[r²SCAN] trigonal Ti₅N₆ (space group P3, No. 143): E_form = -1.8 eV atom⁻¹
[r²SCAN] Ti6Pt7Ge5Sb2 (space group P1): net magnetization = 0.0 μB per atom
[HSE06+D3] HgCd(SH)SCl (space group P21/m): net magnetization = 0.0 μB per atom
[HSE06] triclinic Nb₂AlLi₇O₁₀ (space group P1, No. 1): theoretical direct band gap = 5.15 eV, theoretical band gap with SOC = 4.99 eV
[r2SCAN+rVV10] orthorhombic GaTlCl₆ (space group P2₁2₁2, No. 18): net magnetization = 0.0 μB per atom
[G₀W₀@r2SCAN (with r2SCAN's spin-orbit coupling added)] trigonal Zn₂Ca₅Sr₂As₂Se₆ (space group P3̄m1, No. 164): theoretical G0W0+SOC direct band gap = 1.71 eV, theoretical energy of the minimum direct gap above E_g in G₀W₀ with SO coupling = 0.00 eV
[PBEsol] ScTiC (space group F-43m): E_form = -0.6 eV atom⁻¹
[the study of doping limits (r2SCAN, against HSE06's band edges)] tetragonal Cu₂LiAsSe₄ (space group I4̄, No. 82): E_F − E_V at the p-type doping limit = -0.37 eV, n-type Fermi-level pinning position below the conduction band edge = -0.12 eV
[r²SCAN] hexagonal Ta₃Ca₂N₆ (space group P6₃/mcm, No. 193), (0001) slab (remark: perhaps lowered by a distortion): surface formation energy = 0.6 J m-2
[r²SCAN] orthorhombic NiHf (space group Pmma, No. 51), (111) slab, spin polarisation off: surface formation energy = 1.9 J m-2
[HSE06] monoclinic Na₆CaS₄O₁₆ (space group P2₁/c, No. 14): theoretical direct band gap = 7.26 eV
[LDA] monoclinic V₆Sc₄C₉ (space group Cm, No. 8), compare: mixture: V_0 (LDA) = 10.10 Å³/atom, E_f (LDA) = -0.569 eV atom⁻¹
[r2SCAN+rVV10] cubic Ba₄GeP₄ (space group P4̄3n, No. 218), (100) slab (remark: may be polar): surface formation energy = 0.6 J m-2
[r2SCAN, harmonic] LaTmO2Te (space group I4mm): lowest Γ-point optical phonon frequency (r2SCAN, negative if imaginary) = 65 1/cm, maximum Γ-point phonon frequency ω_max (r²SCAN, no non-analytic term correction) = 478 1/cm, lowest cell-doubling phonon frequency (r2SCAN, negative if imaginary) = 18 1/cm, softest unstable phonon frequency calculated with the r2SCAN functional (negative, or 0 if there is none) = 0 1/cm, highest lattice vibrational frequency from the r2SCAN meta-GGA = 574 1/cm, mean phonon wavenumber at the r²SCAN level = 231 1/cm
[r2SCAN+rVV10] RbIr4GaAl2Ge (space group P4/nmm): net magnetization = 0.0 μB per atom
[r2SCAN+rVV10] hexagonal Nb₃TiS₆ (space group P6₃22, No. 182): E_form = -1.5 eV atom⁻¹
[r²SCAN] monoclinic WEu₄O₇ (space group P2₁, No. 4), (111̄) slab: surface formation energy = 0.9 J m-2
[r²SCAN] Mg3Ni2 (space group P4/mbm), (221) surface, no spin: WF = 3.7 eV
[a hybrid's calculation of manganese's light (HSE06 ΔSCF on r2SCAN+U's structure, scaled to measurement)] tetragonal MgLiSbO₄ (space group I4̄2d, No. 122): luminescence energy of divalent manganese = 2.36 eV
[the study of doping limits (r2SCAN+rVV10, against HSE06's band edges)] α-PbO: E_F − E_V at the p-type doping limit = 0.04 eV, n-type Fermi-level pinning position below the conduction band edge = -0.58 eV
[r²SCAN] LiCa7Mg16F48 (space group C2): E_form = -3.8 eV atom⁻¹
[r²SCAN] orthorhombic HfCs₂O₃ (space group Cmce, No. 64): mass per unit volume = 5.53 g/cm³, formation energy ΔE_cp relative to the most competing phases = 77 meV per atom, cohesive energy per atom = 5.33 eV atom⁻¹
[r²SCAN] Ca2MgGeO (space group Imma): E_form = -1.5 eV atom⁻¹
[r²SCAN] monoclinic CdNi₁₆Ge₁₅ (space group Pm, No. 6): mass per unit volume = 8.26 g/cm³, formation energy ΔE_cp relative to the most competing phases = 18 meV per atom, cohesive energy per atom = 4.42 eV atom⁻¹, density of states at the Fermi energy = 0.26 per eV per atom